{"formula": "Sr5GeAs2", "sg": "Pnma", "xc": "DFT-HSE06", "calculated band gap [eV]": 0.74}
{"formula": "AgScS2", "sg": "P3m1", "xc": "the study of doping limits (r²SCAN, against HSE06's band edges)", "n-type doping limit below the conduction-band bottom [eV]": 1.29}
{"formula": "Pd8Si", "sg": "Cmmm", "xc": "DFT-r2SCAN", "density [g/cm³]": 10.78, "energy above competing phases [meV/atom]": 9, "cohesive energy [eV/atom]": 4.43, "states at Fermi level [per eV per atom]": 0.86}
{"formula": "beta-TeO2", "sg": "Pbca", "case": "(100)-oriented surface", "xc": "DFT-r2SCAN", "ionization energy [eV]": 6.13}
{"formula": "Li2CrNbV2O8", "sg": "C2/c", "xc": "DFT-r2SCAN", "volume [Å³/atom]": 10.5}
{"formula": "rock-salt ThAs", "xc": "r²SCAN+rVV10", "volume [Å³/atom]": 26.9, "measured": "volume 26.62 Å³/atom (diffraction)"}
{"formula": "ScRuMoO6", "sg": "P42nm", "xc": "DFT-r2SCAN", "density [g/cm³]": 5.53, "energy above competing phases [meV/atom]": 77, "cohesive energy [eV/atom]": 5.92, "states at Fermi level [per eV per atom]": 0.12}
{"formula": "IrSe2", "sg": "Pnma", "case": "treated as non-magnetic", "xc": "r²SCAN+rVV10", "volume [Å³/atom]": 19.6, "measured": "IrSe2 (Pnma): volume 19.35 Å³/atom (diffraction)"}
{"formula": "Ge2Te", "sg": "Cmcm", "xc": "DFT-r2SCAN", "density [g/cm³]": 5.26, "energy above competing phases [meV/atom]": 40, "cohesive energy [eV/atom]": 3.35, "states at Fermi level [per eV per atom]": 0.11}
{"formula": "TiTa3N6", "sg": "P21/c", "xc": "r²SCAN+rVV10", "energy of formation [eV/atom]": -1.42}
{"formula": "FeCoCu2Be3", "sg": "I4mm", "xc": "DFT-r2SCAN", "density [g/cm³]": 6.51, "cohesive energy [eV/atom]": 4.18, "states at Fermi level [per eV per atom]": 0.342}
{"formula": "FeAlO3", "sg": "C2/m", "xc": "r²SCAN+U", "volume [Å³/atom]": 10.1, "measured": "FeAlO3 (Pna21): volume 9.85 Å³/atom (298 K, diffraction)"}
{"formula": "TiTl2", "sg": "P-3m1", "xc": "optB86b-vdW", "energy of formation [eV/atom]": 0.29}
{"formula": "ZrVTe4", "sg": "P2/m", "xc": "r²SCAN+rVV10", "volume [Å³/atom]": 28.7}
{"formula": "MgSi2P2S2", "sg": "Fdd2", "xc": "diffusion Monte Carlo on cohesion (with LDA's fixed nodes)", "cohesive energy by diffusion Monte Carlo [eV per atom]": 4.10}
{"formula": "Co4CuC4", "sg": "P-3m1", "xc": "DFT-r2SCAN", "energy of formation [eV/atom]": 0.03}
{"formula": "HfMnZn2", "sg": "R3m", "xc": "DFT-r2SCAN", "density [g/cm³]": 9.59, "energy above competing phases [meV/atom]": 3, "cohesive energy [eV/atom]": 3.36, "states at Fermi level [per eV per atom]": 0.40}
{"formula": "GeW2O6", "sg": "P21/c", "xc": "DFT-r2SCAN", "energy of formation [eV/atom]": -1.99}
{"formula": "Mn2SiTe4", "sg": "Pccm", "xc": "r²SCANh", "largest atomic moment [μB]": 4.41, "magnetisation [T]": 0.00, "lead of parallel spins over the best other order [meV per magnetic atom]": -227}
{"formula": "Nb3Mn3BeSi2", "sg": "P-62m", "case": "(11-20)-oriented surface", "xc": "DFT-r2SCAN", "surface energy [J/m2]": 2.50}
{"formula": "KBa2BiFe4O10", "sg": "P63mc", "xc": "DFT-HSE06", "calculated least direct gap [eV]": 3.73}
{"formula": "CaSiAs2S6", "sg": "P21/c", "xc": "DFT-r2SCAN", "volume [Å³/atom]": 25.8}
{"formula": "NaNiO2", "sg": "P3121", "case": "(11-21)-oriented surface", "xc": "DFT-r2SCAN", "remark": "may be polar", "surface energy [J/m2]": 0.92}
{"formula": "ScAg2Ga", "sg": "Fm-3m", "xc": "r²SCAN+rVV10", "energy of formation [eV/atom]": -0.30}